cubic Ba2SrSeO6 in Fm-3m, cubic, point defect Br_O, substitution level 1/24 by PBEsol -> calculated widest gap in the density of states around EF 1.132 eV, calculated E_LUMO − E_HOMO 0.137 eV
rhombohedral MgBe2Zn2S5 in R3m, rhombohedral by r2SCAN-L -> calculated widest gap in the density of states around EF 3.148 eV, calculated E_LUMO − E_HOMO 3.148 eV
ZrTiO4 in I41md by optB86b-vdW -> calculated widest gap in the density of states around EF 2.345 eV, calculated E_LUMO − E_HOMO 2.345 eV [measured: ZrTiO4 (alloy, Pbcn): band gap 3.65 eV (diffuse reflectance at room temperature)]
Ga3Al3AsSb5 in P3m1 by PBEsol -> calculated widest gap in the density of states around EF 0.274 eV, calculated E_LUMO − E_HOMO 0.274 eV
triclinic MgHgSe2 in P1, triclinic by GW (G0W0@r2SCAN) -> calculated widest gap in the density of states around EF 1.878 eV, calculated E_LUMO − E_HOMO 1.878 eV
triclinic CuPbF6 in P-1, triclinic, point defect Al_Cu, substitution level 1/4 by r2SCANh (remark: doubtful) -> calculated widest gap in the density of states around EF 1.106 eV, calculated E_LUMO − E_HOMO 1.106 eV
K2TeBr4I2 in I4/m, neutral K vacancy, 36-atom cell by HSE06 -> calculated widest gap in the density of states around EF 2.107 eV, maximum site-projected spin moment 0.056 Bohr magnetons
monoclinic C3Se2Cl4 in P21/m, monoclinic by r2SCAN+D3(BJ) -> calculated widest gap in the density of states around EF 1.885 eV, calculated E_LUMO − E_HOMO 1.885 eV
Sn4TeS7, sheet by PBEsol -> calculated widest gap in the density of states around EF 0.767 eV, calculated E_LUMO − E_HOMO 0.767 eV
Sc6InN7 in R-3, neutral O interstitial, 28-atom cell by PBEsol -> calculated widest gap in the density of states around EF 1.059 eV, calculated E_LUMO − E_HOMO 1.059 eV
KCrS2O8 in P-3, V substituting for S, 1 in 6 by HSE06 -> calculated widest gap in the density of states around EF 3.605 eV, calculated E_LUMO − E_HOMO 0.952 eV, total magnetization of the cell 8 Bohr magnetons, maximum site-projected spin moment 2.390 Bohr magnetons
cubic BaGd2O4 in Fd-3m, cubic by TASK -> calculated widest gap in the density of states around EF 4.690 eV, calculated E_LUMO − E_HOMO 4.690 eV
triclinic Ga9Al6P3As10Te2 in P1, triclinic, pair in the close arrangement by BEEF-vdW -> calculated widest gap in the density of states around EF 0.988 eV, calculated E_LUMO − E_HOMO 0.000 eV
monoclinic Mg5VO6 in C2/m, monoclinic by r2SCANh -> calculated widest gap in the density of states around EF 2.909 eV, calculated E_LUMO − E_HOMO 2.909 eV, maximum site-projected spin moment 2.395 Bohr magnetons
trigonal Mg2HgZn5S8 in P3m1, trigonal, neutral point defect V_S (site 8 of 8), 64-atom supercell by DD-RSH-CAM -> calculated widest gap in the density of states around EF 2.676 eV, calculated E_LUMO − E_HOMO 2.676 eV
triclinic Cs6Li9S2Br13 in P1, triclinic, mid pair by HISS -> calculated widest gap in the density of states around EF 4.101 eV, calculated E_LUMO − E_HOMO 4.101 eV
orthorhombic SrGeOSe2 in P212121, orthorhombic, point defect Ca_Sr, substitution level 1/8 by HSE06 -> calculated widest gap in the density of states around EF 3.483 eV, calculated E_LUMO − E_HOMO 3.483 eV [measured: undoped SrGeOSe2 (orthorhombic, P212121): band gap 3.16 eV]
triclinic H6CdI2C2N2O2 in P-1, triclinic by HSE06+D3 -> calculated widest gap in the density of states around EF 3.998 eV, calculated E_LUMO − E_HOMO 3.998 eV
orthorhombic LaTaN2O in Pmc21, orthorhombic, neutral point defect V_Ta, 40-atom supercell by LDA (remark: doubtful: the moment doesn't fit the electron count, so bands are partly filled on this k-mesh) -> calculated widest gap in the density of states around EF 1.047 eV, calculated E_LUMO − E_HOMO 0.000 eV [measured: undoped LaTaN2O (perovskite): optical gap 2.0 eV (powder, 298 K, diffuse reflectance onset)]
tetragonal Si5GeSn4 in I-4m2, tetragonal by HSE06 -> calculated widest gap in the density of states around EF 0.784 eV, calculated E_LUMO − E_HOMO 0.784 eV
β-selenious anhydride, point defect Sn_Se (site 1 of 2), substitution level 1/16 by HSE06+D3(BJ) -> calculated widest gap in the density of states around EF 4.202 eV, calculated E_LUMO − E_HOMO 4.202 eV
orthorhombic ScAlN2 in Pmm2, orthorhombic by HSE06 -> calculated widest gap in the density of states around EF 1.940 eV, calculated E_LUMO − E_HOMO 1.940 eV
tetragonal MgAg2GeS4 in I-4, tetragonal, point defect Se_S, substitution level 1/16 by optB86b-vdW -> calculated widest gap in the density of states around EF 1.225 eV, calculated E_LUMO − E_HOMO 1.225 eV
Li2NbVSe4 in P-6m2 by HSE06 -> calculated widest gap in the density of states around EF 0.475 eV, calculated E_LUMO − E_HOMO 0.475 eV
RbAgPtF6 in P312, O substituting for F, 5.56% O by HSE06 (remark: doubtful) -> calculated widest gap in the density of states around EF 2.218 eV
orthorhombic CsTe in Pbam, orthorhombic, point defect Bi_Te, substitution level 1/16 by HSE06 -> calculated widest gap in the density of states around EF 0.834 eV, calculated E_LUMO − E_HOMO 0.834 eV, total magnetization of the cell 1 Bohr magnetons, maximum site-projected spin moment 0.303 Bohr magnetons
trigonal Mg4CdZn3O8 in P3m1, trigonal, neutral point defect V_O (site 2 of 8), 48-atom supercell by HSE06 -> calculated widest gap in the density of states around EF 2.395 eV, calculated E_LUMO − E_HOMO 2.395 eV
tetragonal Li2BeSiTe4 in I-4, tetragonal by PBEsol -> calculated widest gap in the density of states around EF 1.357 eV, calculated E_LUMO − E_HOMO 1.357 eV
orthorhombic Cd8SeTe7 in Fmm2, orthorhombic, neutral point defect Li_i, 32-atom supercell by HSE06 -> calculated widest gap in the density of states around EF 1.392 eV, calculated E_LUMO − E_HOMO 0.000 eV
orthorhombic C2A (Ca2Al2O5) in Ima2, orthorhombic, point defect In_Ca, substitution level 1/8 by HSE06 -> calculated widest gap in the density of states around EF 2.472 eV, calculated E_LUMO − E_HOMO 1.091 eV, total magnetization of the cell 1 Bohr magnetons, maximum site-projected spin moment 0.266 Bohr magnetons
orthorhombic BaLaNO in Pca21, orthorhombic, neutral point defect N_i, 32-atom supercell by PBEsol (remark: doubtful) -> calculated widest gap in the density of states around EF 0.754 eV
gamma-manganese tetraphosphide, point defect Fe_Mn (site 2 of 2), substitution level 1/8 by PBEsol (remark: doubtful: the cell isn't fully relaxed) -> calculated widest gap in the density of states around EF 0.264 eV, calculated E_LUMO − E_HOMO 0.264 eV [measured: undoped MnP4 (monoclinic 8-layer (8L), C2/c): band gap 0.28 eV (single crystal, thermal gap, twice the resistivity activation energy, resistivity vs temperature)]